DFT results

crystal & symmetry & case & method & remark & result & lab value \\
\hline
LiZrNiIn & P-43m & - & r²SCAN & - & density of states within about 0.4 eV of the Fermi level 0.396 states/eV per atom; energy relative to the F-43m order 188.9 meV/atom & - \\
Nb4Ga2GeC & P-3m1 & - & SevenNet-l3i5 (machine-learned potential) & doubtful: it relaxed to a cell whose proportions differ from the given one's by over 8% & volume 16.3 Å³/atom & - \\
Pt3PdSe8 & P2/m & - & SOGGA11 & doubtful: it includes the strain energy of another functional's geometry & energy relative to the R-3m order -2.692 meV/atom & - \\
Al3In2N5 & Immm & constrained to the Sc3In2N5 lattice & LDA & - & hole mass (harmonic mean over directions) 0.622 m_e & - \\
Ru4Si3Ge3 & C222 & - & HSE06 & - & theoretical band gap 0.85 eV & - \\
C6H6N4O2 & P-1 & -1% biaxial strain in the (100) plane & SevenNet-0+D3(BJ) (machine-learned potential) & - & volume 9.2 Å³/atom & unstrained C6H6N4O2 (P-1): volume 9.31 Å³/atom (153 K, diffraction) \\
WHf3S4Se4 & Cm & Cm-ordered, unlike-pair fraction 33% & PBEsol & - & volume 22.0 Å³/atom & - \\
In3Al2P3As2 & Cm & - & HSE06 & - & onset of strong absorption (10 per μm) 2.898 eV; reflectance at 589 nm 29.56 %; refractive index at 589 nm 3.382; extinction coefficient at 589 nm 0.064; refractive index at 193 nm 1.689; extinction coefficient at 193 nm 2.781 & - \\
Zr4PdNi & I422 & - & EAM (force field) & without LO-TO splitting & highest zone-center phonon 253 cm-1 & - \\
LuAlC & Cmcm & constrained to the YAlC lattice & HISS & - & theoretical band gap 0.00 eV & - \\
Rb2Al2Se3S & P1 & at 4 GPa & MACE-MPA-0 (machine-learned potential) & - & volume 26.8 Å³/atom & - \\
BaSrAl4S8 & C222 & biaxial ε∥ = -2%, (100) plane & PBEsol & - & energy relative to the unstrained cell 4.477 meV/atom; mean in-plane stress, positive in tension -1.583 GPa & - \\
Mn2Co3In & Cmmm & - & PBEsol & - & theoretical band gap 0.00 eV & - \\
HfZr2Ru4Ge2Si2 & Immm & constrained to the HfZr2Ni4Ge2Si2 lattice & r²SCAN & - & mean distance to the nearest neighbour 2.467 Å; mean distance from the Ru site to its 10 nearest neighbours 2.607 Å & - \\
Kr & R-3m & - & SCAN0 & - & theoretical band gap 9.78 eV & Kr (Fm-3m): optical gap 10.17 eV (n=1 exciton in vacuum-ultraviolet absorption) \\
CsCl-type IrAl & - & +1.5% [001] uniaxial strain & MS2 & - & volume 13.4 Å³/atom & - \\